Rb2Pd3Te4 in Fmmm, orthorhombic
functional: HSE
ΔH_f: -0.8 eV atom⁻¹

CsRbBi2 in P2_1/c, monoclinic
functional: r²SCAN
calculated density: 5.44 g/cm3
energy above the convex hull of competing phases: -1 meV per atom
cohesive energy (E_coh): 2.01 eV atom⁻¹

LiVS2 in P31m
functional: r²SCAN
volume: 16 Å³ per atom
measured: LiVS2 (P-3m1): volume 15.19 Å³/atom (diffraction)

Mg4Ni6Ge2O12(AsO4) in Cm, monoclinic
functional: r²SCAN
calculated density: 5.35 g/cm3
energy above the convex hull of competing phases: 45 meV per atom
cohesive energy (E_coh): 4.97 eV atom⁻¹

LaFe6Pd2TlSb24 in Fd-3, cubic
functional: GGA-PBEsol
volume: 22 Å³ per atom

Ga2OF4 in P-1, triclinic, (1-10) surface
functional: r²SCAN
surface energy: 0.7 J m-2

Lu3Au3Sb4 in I-43d, cubic, temperature: 300, bands: hse06, doping: 19
functional: Boltzmann transport at a constant relaxation time (r²SCAN's bands fitted to HSE06's, with spin-orbit coupling)
S (p = 10¹⁹ cm⁻³, T = 300 K, constant τ): 408 μV/K
hole conductivity effective mass at 300 K and a carrier concentration of 10¹⁹ cm⁻³: 0.91 m_e
N_v*K* (p-type, 10¹⁹ cm⁻³, 300 K): 4.3
p-type power factor maximised over carrier concentration at 300 K for a 10 fs scattering time: 15.2 μW/(cm K²)
maximum p-type power factor along the best axis at 300 K (τ = 10 fs): 15.2 μW/(cm K²)
best-to-worst-axis S²σ ratio at 300 K, at the hole concentration that maximizes the best-axis S²σ: 1.0

UNbO5 in P21/c
functional: r²SCAN
theoretical direct gap E_g^dir: 1.32 eV

CuAlTeSe in Pmm2, orthorhombic, temperature: 300
functional: Boltzmann equation in PET-MAD, on a structure that the potential relaxed and DFT didn't
MLIP-BTE fraction of phonon thermal conductivity arising from intermode tunneling at 300 K: 0.00 %
Γ_4ph/Γ_total of heat-carrying modes (300 K, BTE, ML potential): 17.0 %
phonon mean free path at 50% cumulative lattice thermal conductivity at 300 K (BTE, machine-learning potential): 102.5 nm
κ_L along a at 300 K (MLIP, BTE): 10.12 W m-1 K-1
MLIP-BTE κ_l ∥ b at 300 K: 10.59 W m-1 K-1
c-axis κ_lat at 300 K from Boltzmann transport with a machine-learned force field: 7.41 W m-1 K-1

YMn2H in C2/m, monoclinic
functional: GGA-PBEsol
maximum local magnetic moment: 2.43 μB
saturation magnetisation μ_0M_s: 0.31 T
magnitude of the spin polarization at the Fermi level: 13 %

Ca2Pb3O8 in C2/m, temperature: 300
functional: r²SCAN
lattice thermal conductivity along the c axis at 300 K (BTE, r2SCAN): 2.76 W m-1 K-1

GeRuSe in Pmn2_1, orthorhombic
functional: r²SCAN+rVV10
theoretical direct gap E_g^dir: 0.92 eV

MgCdP4 in Pc, monoclinic
functional: HSE
theoretical direct gap E_g^dir: 2.40 eV

Hf2GeO6 in P42/mnm, (110) surface
functional: r²SCAN
ionization energy: 7.8 eV

Sc2Ti5Ge2N10 in P-3m1, trigonal
functional: r²SCAN+rVV10
magnetization M: 0.0 μB/atom

AuSbS2 in P21/c
functional: r²SCAN
calculated density: 5.56 g/cm3
energy above the convex hull of competing phases: 31 meV per atom
cohesive energy (E_coh): 3.17 eV atom⁻¹